Computed values

PBEsol gives trigonal MoN (space group P3m1) a lattice parameter a of 2.846 Å and a c-axis length of 2.827 Å.
PBEsol gives the point defect Mn<sub>Ir</sub> in tetragonal IrGa<sub>3</sub> (space group P4<sub>2</sub>/mnm) (12.5% Mn) a lattice parameter a of 6.468 Å, a c-axis length of 6.640 Å, an average distance from the dopant site to its 8 nearest neighbors of 2.418 Å and a relative change in mean atomic volume of -0.755 %.
PBE predicts that Zn substituting for Ga (site 2 of 4) in InGa4PAs4 (space group Cm) (8.33% Zn) has a lattice parameter a of 13.55 Å, a b of 4.066 Å, a c-axis length of 10.01 Å, an average distance from the dopant site to its 4 nearest neighbors of 2.447 Å and a relative change in mean atomic volume of -0.403 %.
PBEsol predicts that monoclinic CaCN<sub>2</sub> (space group C2/m) has a lattice parameter a of 6.343 Å, a b of 3.662 Å, a c-axis length of 5.363 Å, a ρ of 2.325 g/cm^3, an average distance from each atom to its closest neighbor of 1.537 Å and an average distance from Ca to its 6 nearest neighbors of 2.445 Å. As measured, CaCN2 (R-3m) has a density of 2.29 g/cm³ (given as specific gravity).
PBEsol predicts that tetragonal GaScP<sub>2</sub> (space group P-4m2) has a lattice parameter a of 3.939 Å, a c-axis length of 11.68 Å, a ρ of 3.236 g/cm^3, an average distance from each atom to its closest neighbor of 2.432 Å and an average distance from Sc to its 4 nearest neighbors of 2.529 Å.
r2SCAN predicts that ThTiB4 (space group Cmmm) has a lattice parameter a of 7.594 Å, a b of 9.727 Å and a c-axis length of 3.713 Å.
PBE+D3(BJ) gives Se substituting for Te (site 4 of 5) in Zr3STe5 (space group P3m1) (1 in 20) a lattice parameter a of 3.829 Å, a c-axis length of 19.29 Å, an average distance from the dopant site to its 3 nearest neighbors of 2.678 Å and a relative change in mean atomic volume of -0.435 %.
PBE gives the point defect Sb<sub>Se</sub> in trigonal Se (space group P3<sub>1</sub>21) (under -0.8% of biaxial strain in the (0001) plane, 1 in 27) a lattice parameter a of 4.029 Å, a c-axis length of 5.318 Å, an average distance from the dopant site to its 2 nearest neighbors of 2.672 Å and a relative change in mean atomic volume of 0.699 %.
PBEsol gives Si substituting for In in CuAu-ordered GaInP2 (space group P-4m2) (12.5% Si) a lattice parameter a of 3.971 Å, a c-axis length of 5.656 Å, an average distance from the dopant site to its 4 nearest neighbors of 2.293 Å and a relative change in mean atomic volume of -1.449 %.
r2SCAN+D3(BJ) gives the point defect Cd<sub>Sb</sub> (site 3 of 3) in monoclinic BiSb<sub>3</sub>SeTe<sub>5</sub> (space group Cm) (1 in 9) a lattice parameter a of 7.344 Å, a b of 4.261 Å, a c-axis length of 20.50 Å, an average distance from the dopant site to its 6 nearest neighbors of 3.050 Å and a relative change in mean atomic volume of -1.365 %.
PBE+D3(BJ) predicts that monoclinic Mo<sub>3</sub>SeS<sub>5</sub> (space group Cm) has a lattice parameter a of 5.494 Å, a b of 9.515 Å, a c-axis length of 6.321 Å, a ρ of 5.534 g/cm^3, an average distance from each atom to its closest neighbor of 2.412 Å and a β (conventional cell) of 106.8 °.
PBEsol gives Zn substituting for Ga (site 3 of 4) in InGa4Sb5 (space group Cm) (12.5% Zn) a lattice parameter a of 14.43 Å, a b of 4.354 Å, a c-axis length of 10.70 Å, an average distance from the dopant site to its 4 nearest neighbors of 2.601 Å and a relative change in mean atomic volume of -0.963 %.
rev-vdW-DF2 predicts that monoclinic W<sub>2</sub>Mo<sub>2</sub>Se<sub>5</sub>Te<sub>3</sub> (space group Cm) has a lattice parameter a of 27.67 Å, a b of 3.389 Å and a c-axis length of 5.853 Å.
PBEsol predicts that the point defect Ag<sub>In</sub> (4-fold site) in cubic Pt<sub>3</sub>In<sub>7</sub> (space group Im-3m) (1 in 28) has a lattice parameter a of 9.434 Å, an average distance from the dopant site to its 4 nearest neighbors of 2.831 Å and a relative change in mean atomic volume of -0.434 %.
rev-vdW-DF2 predicts that the point defect Sn<sub>Cr</sub> in hexagonal CrTaS<sub>4</sub> (space group P-6m2) (1 in 4) has a lattice parameter a of 3.297 Å, a c-axis length of 12.01 Å, an average distance from the dopant site to its 6 nearest neighbors of 2.555 Å and a relative change in mean atomic volume of 6.388 %.
PBEsol predicts that C substituting for N (next to 3 Mo and 3 W) in WMo3N4 (space group P-6m2) (1 in 16) has a lattice parameter a of 2.838 Å, a c-axis length of 11.33 Å, an average distance from the dopant site to its 6 nearest neighbors of 2.158 Å and a relative change in mean atomic volume of 0.193 %.
PBE gives tetragonal LaCuOS (space group P4/nmm) a lattice parameter a of 3.995 Å and a c-axis length of 8.556 Å. As measured, it has a = 3.996, c = 8.517 Å (powder, X-ray diffraction).
PBE gives the point defect Ga<sub>Zn</sub> in cubic Li<sub>4</sub>Zn<sub>4</sub>As<sub>3</sub>P (space group P-43m) (6.25% Ga) a lattice parameter a of 5.936 Å, an average distance from the dopant site to its 4 nearest neighbors of 2.632 Å and a relative change in mean atomic volume of 1.052 %.
r2SCAN gives monoclinic Cu<sub>4</sub>InGa<sub>3</sub>O<sub>8</sub> (space group P2/m) a lattice parameter a of 5.305 Å, a b of 3.044 Å and a c-axis length of 11.47 Å.
PBE+D3(BJ) predicts that monoclinic In<sub>3</sub>GaSe<sub>4</sub> (space group Pm) has a lattice parameter a of 6.882 Å, a b of 3.964 Å, a c-axis length of 8.521 Å, a ρ of 5.413 g/cm^3, an average distance from each atom to its closest neighbor of 2.586 Å and a β (conventional cell) of 105.6 °.
PBEsol gives Bi substituting for Mn in MnCr2S4 (space group I41/amd) (1 in 4) a lattice parameter a of 7.092 Å, a c-axis length of 9.971 Å, an average distance from the dopant site to its 4 nearest neighbors of 2.595 Å and a relative change in mean atomic volume of 4.735 %.
PBEsol gives trigonal SnSi<sub>2</sub>Ge<sub>3</sub> (space group P3m1) a lattice parameter a of 4.065 Å, a c-axis length of 9.962 Å, a ρ of 4.576 g/cm^3, an average distance from each atom to its closest neighbor of 2.441 Å and a closest contact distance among atoms other than hydrogen of 2.407 Å.
r2SCAN gives hexagonal AgZn<sub>2</sub> (space group P6<sub>3</sub>/mmc) a lattice parameter a of 5.087 Å, a c-axis length of 8.038 Å, a ρ of 8.798 g/cm^3, an average distance from each atom to its closest neighbor of 2.616 Å and an average distance from Zn to its 6 nearest neighbors of 2.529 Å.
PBEsol gives the point defect P<sub>O</sub> (site 1 of 6) in monoclinic GaAl<sub>3</sub>O<sub>6</sub> (space group Cm) (1 in 18) a lattice parameter a of 11.97 Å, a b of 2.980 Å, a c-axis length of 5.861 Å, an average distance from the dopant site to its 3 nearest neighbors of 2.314 Å and a relative change in mean atomic volume of 4.090 %.